CoLiPO$_4$ (C2/c), $\mathrm{P_{Co}}$ (q = 0) defect, 42-atom cell by DFT-PBEsol (remark: doubtful: two programs disagree under PBEsol) -> theoretical widest band gap in the vicinity of the Fermi level 0.734 eV; vs experiment: undoped CoLiPO4 (Pnma): optical gap 4.6 eV (powder, main absorption edge in diffuse reflectance)
Ga$_8$TeSe$_5$S$_2$ (P1), $\mathrm{Va_{Ga}}$ (q = 0) defect (site 3 of 8), 32-atom cell by DFT (LDA) (remark: doubtful: the moment doesn't fit the electron count, so bands are partly filled on this k-mesh) -> theoretical widest band gap in the vicinity of the Fermi level 0.708 eV, theoretical energy gap between occupied and unoccupied states 0.000 eV
PtSe2Br2, sheet by TASK -> theoretical widest band gap in the vicinity of the Fermi level 0.982 eV, theoretical energy gap between occupied and unoccupied states 0.982 eV
Ga$_2$SiTe (I$\bar{4}$2d) by DFT-HSE06 -> theoretical widest band gap in the vicinity of the Fermi level 1.456 eV, theoretical energy gap between occupied and unoccupied states 1.456 eV
Cs$_4$Au$_2$AsBi (Amm2), $\mathrm{Ge_{Bi}}$ defect, 1 in 4 by LC-ωPBE -> theoretical widest band gap in the vicinity of the Fermi level 5.490 eV, theoretical energy gap between occupied and unoccupied states 5.490 eV, total spin magnetic moment of the cell 1 μ_B, highest spin magnetic moment among all atomic sites 0.239 μ_B
K4Ta3BiO12 (Im-3m) by DFT-HSE06 -> theoretical widest band gap in the vicinity of the Fermi level 2.301 eV, theoretical energy gap between occupied and unoccupied states 2.301 eV
Mg$_2$SiO$_4$ (Cmc2$_1$), $\mathrm{Te_{Si}}$ defect, 1 in 10 by DFT-HSE06 -> theoretical widest band gap in the vicinity of the Fermi level 4.849 eV, theoretical energy gap between occupied and unoccupied states 4.849 eV; vs experiment: undoped Mg2SiO4 (forsterite, Pnma): band gap 8.7 eV (300 K, normal-incidence specular reflectance)
Al$_7$P$_6$As (Imm2) by DFT-HSE06 -> theoretical widest band gap in the vicinity of the Fermi level 2.099 eV, theoretical energy gap between occupied and unoccupied states 2.099 eV
Ni$_2$CaP$_2$O$_8$ (R$\bar{3}$), $\mathrm{Na_{Ca}}$ defect, 1 in 4 by DFT-HSE06 -> theoretical widest band gap in the vicinity of the Fermi level 5.305 eV, theoretical energy gap between occupied and unoccupied states 0.000 eV, total spin magnetic moment of the cell 1 μ_B, highest spin magnetic moment among all atomic sites 1.775 μ_B
Cd$_4$BeSSe$_4$ (R3m), $\mathrm{H_{i}}$ (q = 0) defect, 40-atom cell by DFT-PBEsol -> theoretical widest band gap in the vicinity of the Fermi level 0.678 eV, theoretical energy gap between occupied and unoccupied states 0.000 eV
Rb₂KCu₃As₂ (R3̄m), V(Cu) (q = 0), supercell size: 32 atoms by DFT-HSE06 -> theoretical widest band gap in the vicinity of the Fermi level 0.895 eV, theoretical energy gap between occupied and unoccupied states 0.017 eV, total spin magnetic moment of the cell 1 μ_B, highest spin magnetic moment among all atomic sites 0.164 μ_B
Al$_5$GaAs$_6$ (P$\bar{4}$m2), $\mathrm{As_{Al}}$ (q = 0) defect (site 1 of 3), 48-atom cell by DFT-HSE06 -> theoretical widest band gap in the vicinity of the Fermi level 0.405 eV, theoretical energy gap between occupied and unoccupied states 0.220 eV
Nb$_2$BaO$_6$ (Pbam) by DFT-PBEsol -> theoretical widest band gap in the vicinity of the Fermi level 2.617 eV, theoretical energy gap between occupied and unoccupied states 2.617 eV; vs experiment: Nb2BaO6 (C2221): band gap 3.77 eV (powder, diffuse reflectance)
Pb$_6$S$_5$Se (P$\bar{3}$m1), $\mathrm{Va_{Pb}}$ (q = 0) defect (site 3 of 3), 36-atom cell by WC -> theoretical widest band gap in the vicinity of the Fermi level 0.355 eV, theoretical energy gap between occupied and unoccupied states 0.000 eV
InCaO$_2$Cl (C2/m), $\mathrm{Ga_{In}}$ defect, 1 in 6 by vdW-DF -> theoretical widest band gap in the vicinity of the Fermi level 3.135 eV, theoretical energy gap between occupied and unoccupied states 3.135 eV
Sn$_2$ZnCd$_3$O$_8$ (Pm), $\mathrm{Va_{Sn}}$ (q = 0) defect (site 1 of 2), 28-atom cell by DFT-HSE06 (remark: doubtful) -> theoretical widest band gap in the vicinity of the Fermi level 0.741 eV
V$_2$SrO$_5$ (P2$_1$/m) by DD-r²SCANH (remark: doubtful) -> theoretical widest band gap in the vicinity of the Fermi level 3.042 eV
TlO3Cl (R3m), neutral Tl vacancy, 35-atom cell by DFT-HSE06 -> theoretical widest band gap in the vicinity of the Fermi level 5.784 eV, theoretical energy gap between occupied and unoccupied states 0.000 eV
AlGaSe$_3$, $\mathrm{Va_{Se}}$ (q = 0) defect (next to 2 Al and 1 Ga) in a sheet, 60-atom cell by HISS -> theoretical widest band gap in the vicinity of the Fermi level 2.446 eV, theoretical energy gap between occupied and unoccupied states 2.446 eV
Ag2CO3 (P21/m), Zn substituting for Ag, 1 in 12 by DFT-HSE06 -> theoretical widest band gap in the vicinity of the Fermi level 1.530 eV, theoretical energy gap between occupied and unoccupied states 0.000 eV; vs experiment: undoped Ag2CO3 (monoclinic, P21/m): band gap 2.5 eV
AlIn$_2$BP$_4$ (Amm2), $\mathrm{Pb_{Al}}$ defect, 1 in 4 by DFT-HSE06 -> theoretical widest band gap in the vicinity of the Fermi level 0.307 eV, theoretical energy gap between occupied and unoccupied states 0.000 eV
CuSiO3 (Pmma), Li substituting for Si, 25% Li by HSE06+D3(BJ) (remark: not the ground state) -> theoretical widest band gap in the vicinity of the Fermi level 1.978 eV, total spin magnetic moment of the cell 3 μ_B, highest spin magnetic moment among all atomic sites 0.555 μ_B; vs experiment: undoped CuSiO3 (dehydrated dioptase, R-3): band gap 3.52 eV (powder, 300 K, UV-VIS reflectance)
Zn$_5$CdO$_6$ (Cm), $\mathrm{N_{O}}$ defect (site 5 of 6), 16.7% N by DFT-HSE06 -> theoretical widest band gap in the vicinity of the Fermi level 0.760 eV, theoretical energy gap between occupied and unoccupied states 0.000 eV
Li4UO5 (I4/m), P substituting for O (next to 5 Li and 1 U), 1 in 20 by DFT-HSE06 (remark: doubtful) -> theoretical widest band gap in the vicinity of the Fermi level 1.522 eV